Simulation summary

Calculations on PRhF6 [R-3] with hybrid DFT (HSE06) yield a largest local magnetic moment (spin contribution) of 1.761 μ_B.

Calculations on BaSrCrTaO6 [F-43m] (at 8 GPa) with DFT (r2SCAN) (remark: not the ground state) yield a largest local magnetic moment (spin contribution) of 2.477 μ_B.

Calculations on gadolinium(III) arsenate (GdAsO4) [#141] (sheared by +2.25% between the [110] and [001] axes) with DFT (PBEsol) yield a largest local magnetic moment (spin contribution) of 6.880 μ_B, a strain energy E_s of 1.165 meV atom⁻¹ and a shear component of the stress tensor of 1.233 GPa.

With hybrid DFT (HSE06), we obtain for La2MnO4 [#139] (remark: not the ground state) a largest local magnetic moment (spin contribution) of 4.242 μ_B.

Calculations on dicobalt silicide (Co2Si) [#225] with DFT-LDA (remark: doubtful) yield a largest local magnetic moment (spin contribution) of 0.000 μ_B.

Calculations on YCoF6 [#148] with hybrid DFT (HSE06) yield a largest local magnetic moment (spin contribution) of 3.343 μ_B.

With PBEsol+U, we obtain for cesium hexachloroplutonate(IV) (Cs2PuCl6) [#164] a largest local magnetic moment (spin contribution) of 4.010 μ_B.

Calculations on ilmenite-type MnNiO3 [R-3] (-2% biaxial strain in the (0001) plane) with MGGAC yield a largest local magnetic moment (spin contribution) of 2.704 μ_B. In experiments on unstrained MnNiO3 (R-3), the ordered moment is 2.2 μB (for Mn, neutron diffraction).

Calculations on YMoO3 [#62] (uniaxial strain ε = -1.2% along [001]) with hybrid DFT (HSE06) (remark: not the ground state) yield a largest local magnetic moment (spin contribution) of 1.919 μ_B, a strain energy E_s of 0.870 meV atom⁻¹ and an applied uniaxial stress (σ > 0 for tension) of -1.941 GPa.

With DFT (PBEsol), we obtain for Gd2O2S [P-3m1] (on the lattice of Er2O2S) a largest local magnetic moment (spin contribution) of 6.753 μ_B. When unstrained Gd2O2S (P-3m1) is measured, the ordered moment is 6.78 μB (powder, for Gd, 1.8 K, magnetisation plateau above 12 T).

With optB88-vdW, we obtain for Fr2MoAgBr6 [#225] a largest local magnetic moment (spin contribution) of 2.527 μ_B.

With hybrid DFT (HSE06), we obtain for Mo2TiTe6 [#148] (with the lattice vectors of Hf2TiTe6) a largest local magnetic moment (spin contribution) of 2.266 μ_B.

With HSE12s, we obtain for VGaF6 [R-3] (+1.5% biaxial strain in the (0001) plane) a largest local magnetic moment (spin contribution) of 1.678 μ_B, a strain energy E_s of 0.679 meV atom⁻¹ and a half-trace of the in-plane stress tensor (compression negative) of 0.573 GPa.

Calculations on La2GaFeO6 [#148] with DFT (r2SCAN) (remark: not the ground state) yield a largest local magnetic moment (spin contribution) of 4.034 μ_B.

Calculations on BaMnWO6 [P312] (-1% uniaxial strain along [11-20]) with WC yield a largest local magnetic moment (spin contribution) of 2.633 μ_B.

With rVV10, we obtain for Mo5S2Se6Te2 [P3m1] (on the lattice of Hf5S2Se6Te2) a largest local magnetic moment (spin contribution) of 1.797 μ_B.

Calculations on GdVO4 [P4/nbm] (-1% uniaxial strain along [110]) with PBEsol+U yield a largest local magnetic moment (spin contribution) of 6.848 μ_B.

Calculations on Cs2SrMnI2Br4 [#139] with r2SCAN+rVV10 yield a largest local magnetic moment (spin contribution) of 4.581 μ_B.

Calculations on Ca2LaRuO6 [P-1] (on the lattice of Ba2LaRuO6) with DFT (r2SCAN) yield a largest local magnetic moment (spin contribution) of 1.898 μ_B.

With DFT (PBEsol), we obtain for DyAlO3 [R-3c] a largest local magnetic moment (spin contribution) of 4.832 μ_B. Measurements on DyAlO3 (Pnma) find an ordered moment of 8.2 μB (for Dy, 1.5 K).

Calculations on NaLi2MoF6 [#148] (uniaxial strain ε = -1.5% along [0001]) with DFT (r2SCAN) yield a largest local magnetic moment (spin contribution) of 1.988 μ_B, a strain energy E_s of 0.652 meV atom⁻¹ and an applied uniaxial stress (σ > 0 for tension) of -1.133 GPa.

With DFT (PBEsol), we obtain for iron(II) diphosphate (Fe2P2O7) [#12] a largest local magnetic moment (spin contribution) of 3.482 μ_B.

With DFT (PBEsol), we obtain for TaCrCoPt [#10] (remark: doubtful) a largest local magnetic moment (spin contribution) of 0.653 μ_B.

With EV93, we obtain for NaMoTl2F6 [#225] (biaxially strained by -1% in the (111) plane) a largest local magnetic moment (spin contribution) of 2.605 μ_B.

With r2SCANh, we obtain for InFeCl6 [#2] a largest local magnetic moment (spin contribution) of 4.061 μ_B.

Calculations on Ce2AuZnSi2 [P-6m2] with HSEsol yield a largest local magnetic moment (spin contribution) of 1.113 μ_B.

Calculations on NiWF6 [#148] with hybrid DFT (HSE06) yield a largest local magnetic moment (spin contribution) of 1.792 μ_B.

With HSE12s, we obtain for PtMnTe4 [#10] (remark: not the ground state) a largest local magnetic moment (spin contribution) of 4.359 μ_B.

With PBEsol+U, we obtain for Mg3VO4 [Cmmm] (remark: not the ground state) a largest local magnetic moment (spin contribution) of 2.669 μ_B.

Calculations on MnGaSn [#107] with hybrid DFT (HSE06) (remark: not the ground state) yield a largest local magnetic moment (spin contribution) of 3.690 μ_B.

Calculations on SrCuBr4 [#140] with HSEsol yield a largest local magnetic moment (spin contribution) of 0.541 μ_B.

With WC, we obtain for Fr2MnI4Cl2 [#139] a largest local magnetic moment (spin contribution) of 3.159 μ_B.